When monoclinic Hf2TiCrN4 (P2/m) is calculated with LDA, the DOS near EF (about ±0.2 eV) is 0.367 states/eV per atom, the degree of spin polarisation around EF is -29.05 % and the maximum atom-resolved spin moment is 1.151 μ_B.
Measurements on Co (Im-3m) find an ordered moment of 1.7 μB (film, for Co). When bcc Co is calculated with r²SCAN, the DOS near EF (about ±0.2 eV) is 0.954 states/eV per atom, the average Fermi velocity is 4.929 10⁵ m/s, the degree of spin polarisation around EF is -71.84 % and the maximum atom-resolved spin moment is 2.002 μ_B.
We ran LDA on tetragonal Mn2CoPd (P4/mmm) (ε_[001] = +1%, uniaxial) and found that its DOS near EF (about ±0.2 eV) is 0.692 states/eV per atom, its average Fermi velocity is 3.002 10⁵ m/s, its degree of spin polarisation around EF is 38.56 % and its maximum atom-resolved spin moment is 3.376 μ_B.
When hexagonal LuCuSn (P6_3mc) ((10-10) biaxial strain, ε = -1.6%) is calculated with r²SCAN, the DOS near EF (about ±0.2 eV) is 0.132 states/eV per atom, the strain energy is 6.391 meV atom⁻¹ and the ⟨σ∥⟩ (tension positive) is -2.826 GPa.
We ran rSCAN on rhombohedral Nb2CO (R-3m) and found that its DOS near EF (about ±0.2 eV) is 0.264 states/eV per atom and its average Fermi velocity is 7.991 10⁵ m/s.
When trigonal GeSi4C (P3m1) ((0001) biaxial strain, ε = -1%) is calculated with vdW-DF-cx, the DOS near EF (about ±0.2 eV) is 0.150 states/eV per atom.
When BeCo2Si (Fm-3m) (on the lattice of MnCo2Si) is calculated with r²SCAN, the DOS near EF (about ±0.2 eV) is 0.491 states/eV per atom, the average Fermi velocity is 3.537 10⁵ m/s, the degree of spin polarisation around EF is 61.75 % and the maximum atom-resolved spin moment is 0.298 μ_B.
We ran r²SCAN on orthorhombic Sn2Si3 (Imm2) (+1.5% shear deformation between [100] and [001]) and found that its DOS near EF (about ±0.2 eV) is 0.050 states/eV per atom.
When Er (P63/mmc) is measured, the ordered moment is 9 μB (hcp, for Er, neutron diffraction). We ran GGA-PBEsol on hcp Er and found that its DOS near EF (about ±0.2 eV) is 8.040 states/eV per atom, its average Fermi velocity is 0.529 10⁵ m/s, its degree of spin polarisation around EF is -87.49 % and its maximum atom-resolved spin moment is 2.360 μ_B.
We ran GGA-PBE on orthorhombic W2MoSi6 (Fmmm) (remark: doubtful) and found that its DOS near EF (about ±0.2 eV) is 0.080 states/eV per atom.
We ran GGA-PBEsol on tetragonal RhCuAl4 (I422) (under uniaxial strain of +2% in the [001] direction, other dimensions fixed) (remark: doubtful: the k-mesh, or the interpolation on it, may be too coarse) and found that its DOS near EF (about ±0.2 eV) is 0.390 states/eV per atom.
When As3Se2S (P-3m1) (at 15 GPa) is calculated with r²SCAN, the DOS near EF (about ±0.2 eV) is 0.422 states/eV per atom.